[DFT (LDA)] Bi2Se2Te, sheet, two layers, parallel, Se over Se: ionization potential = 5.92 eV
[GFN1-xTB (tight binding)] HfTiV2C2N2 [P4/mmm], superlattice with 1/1 periodicity: elastic constant C44 = 96.27 GPa, Poisson's ratio (Hill average) = 0.282, longitudinal speed of sound in a polycrystal = 6.791 km/s, transverse speed of sound in a polycrystal = 3.739 km/s, elastic Debye temperature = 587.7 K
[DFT-r2SCAN] Sr6SnGeO2 [Pmma], superlattice with 2/2 periodicity: formation energy = -1.64 eV per atom
[rev-vdW-DF2] GeSb2Te4, sheet, two layers, parallel, Te over Te (remark: doubtful): work function = 4.39 eV
[DFT-PBE] TiWCo4Al2 [P4/mmm], superlattice with 2/2 periodicity: density of states within about 0.4 eV of the Fermi level = 0.672 states/eV per atom, spin polarisation near the Fermi level = 33.62 %, largest spin moment on one atom = 1.142 μB
[MACE-MPA-0 (machine-learned potential)] NiRuGeSi [P1], superlattice with 4/4 periodicity: volume = 12.9 Å³ per atom
[DFT-PBEsol] PdAs2 [C2/c]: volume = 19.3 Å³ per atom [experimental value: PdAs2 (Pa-3): volume 17.87 Å³/atom (diffraction)]
[DFT-HSE06] WTe2, sheet, two layers, turned 180°, Te over a hollow (remark: doubtful: the step to a band edge, which was taken from another method's bands, may not hold here): theoretical band gap = 1.60 eV
[DFT-PBEsol] Sc2TaNbRu4 [P4/mmm], superlattice with 1/1 periodicity: bulk modulus = 219 GPa
[DFT-HSE06] ZnMnSeS [P3m1], superlattice with 2/2 periodicity: theoretical band gap = 1.72 eV
[DFT-PBEsol] TaVCN [Pmn2_1], superlattice with 1/1 periodicity: mean distance from C to its 6 nearest neighbours = 2.157 Å
[revPBE] Si3CSn2 [Cm]: formation energy = 0.35 eV per atom
[optB88-vdW] TiGeSi [F222] (remark: doubtful: it includes the strain energy of another functional's geometry): formation energy = -0.38 eV per atom
[DFT-HSE06] CoCl2, nanosheet: ionization potential = 7.96 eV
[GLLB-SC] ordered Si0.5Ge0.5O2 [F-43m], superlattice with 1/1 periodicity (remark: doubtful): hole mass (harmonic mean over directions) = 2.055 m_e
[DFT-PBEsol] rock-salt MgTe: formation energy = -0.86 eV per atom [experimental value: MgTe (wurtzite, P63mc): formation enthalpy -209.2 kJ/mol (298 K)]
[DFT-PBE] CoCuAl [P3m1]: formation energy = -0.03 eV per atom
[PET-OMAD-S+D3(BJ) (machine-learned potential)] BiSbTe3, sheet: formation energy = -0.02 eV per atom
[SevenNet-0 (machine-learned potential)] Zr2Sn2S4SeTe3 [Cm], 1 + 1 superlattice: bulk modulus = 24 GPa
[DFT-PBEsol] La4BiSbO4 [P4/nmm], 2 + 2 superlattice (remark: doubtful): density of states within about 0.4 eV of the Fermi level = 0.175 states/eV per atom
[DFT-PBEsol] TaWMo2As2P2 [Pm], superlattice with 1/1 periodicity (remark: doubtful: it includes the strain energy of another functional's geometry): formation energy = -0.51 eV per atom
[DFT-PBE] ScAlIn2N4 [P2/m], superlattice with 1/1 periodicity: bulk modulus = 186 GPa
[DFT-r2SCAN] HgPbMg2Se4 [P3m1], superlattice with 1/1 periodicity: formation energy = -0.88 eV per atom
[PET-OMat-S+D3(BJ) (machine-learned potential)] W2S3Se [P3m1]: volume = 18.2 Å³ per atom